Calculated properties

1. Ga4Ti3HfSb4 in I4mm: PET-OMat-S (machine-learned potential) B0 81 GPa
2. AgCuZnSiSe4 in I-4: GGA-PBEsol calculated lowest direct band-gap energy E_dir 0.652 eV
3. In3Cd2NaBa6 in Immm, biaxially strained by +1% in the (010) plane: PET-OMAD-S (machine-learned potential) average volume per atom 38 A^3/atom
4. Pb2CsF5 in I4/mmm, uniaxially strained by +0.8% along [100]: WC calculated lowest direct band-gap energy E_dir 3.548 eV
5. L12 Ir3V, uniaxially strained by +3% along [001]: WC average volume per atom 14 A^3/atom; vs expt.: unstrained Ir3V (Pm-3m): volume = 13.83 Å³/atom (diffraction)
6. NbN2F4 in P-1: RPA@r²SCAN (remark: doubtful: it includes the strain energy of another functional's geometry) formation enthalpy -2.0 eV/atom
7. GaCl2I in C2/m, P = 1.5 GPa: DFT-LDA calculated E_gap 2.7 eV
8. Sr4Sc4In3Ga in I4mm, -2% uniaxial strain along [110]: PET-OMat-S (machine-learned potential) E(ε) − E(0) 2.423 meV/atom, axial stress under uniaxial loading (tensile positive) -1.145 GPa
9. HfSiGe2O8 in P2/m: DD-r²SCANH calculated lowest direct band-gap energy E_dir 4.803 eV
10. Li3Pt in Pmmm: HISS calculated E_gap 0.0 eV
11. Al2InB2N5 in Imm2, uniaxially strained by +1.5% along [001]: HSE softest optical mode frequency at q = 0 (negative if unstable) 136.6 cm⁻¹
12. AlMn2Mo in Fm-3m: r²SCAN (remark: doubtful) formation enthalpy -0.2 eV/atom
13. rocksalt HfN in Fm-3m, +5.4% [110]/[001] shear strain: r²SCAN (remark: doubtful) E(ε) − E(0) 12.37 meV/atom
14. Cd2Be2S3Te in R3m: GGA-PBEsol effective mass of electrons 0.20 mₑ
15. RbAuTe in P63/mmc: mBEEF calculated E_gap 0.0 eV
16. LaFeF6 in Fm-3m, +1.6% biaxial strain in the (110) plane: PBEsol+U magnetization M 0.6 μB/atom